According to PET-MAD-S 1.6 (machine-learned potential), TaC (P3m1) has a volume of 14.0 Å³ per atom. Experimentally, TaC (Fm-3m) has a volume of 11.04 Å³/atom (diffraction).